orthorhombic MnTe2 (Cmce), +0.8% biaxial strain in the (001) plane | DFT-LDA | volume: 23 A^3/atom [measured: unstrained MnTe2 (Pa-3): volume = 27.89 Å³/atom (diffraction)]
rhombohedral Au2AlInO4 (R-3m), on the lattice of Au2AlGaO4 | PET-OMat-S (machine-learned potential) | modulus of rigidity (Hill average): 41.57 GPa | Young's modulus E in the Hill approximation: 117.0 GPa | single-crystal elastic constant C11: 274.1 GPa | single-crystal elastic constant C12: 132.8 GPa | single-crystal elastic constant C13: 155.6 GPa | single-crystal elastic constant C33: 533.2 GPa
hexagonal Fe2Au3Ge (P63/mmc), on the lattice of Fe2Cu3Ge | PBEsol+DMFT | computed energy band gap: 0.0 eV
tetragonal Ti2Cu2WRu3 (P4mm), on the lattice of Ta2Ti2WRu3 | r2SCAN+SOC | DOS near EF (about ±0.2 eV): 0.660 states/eV per atom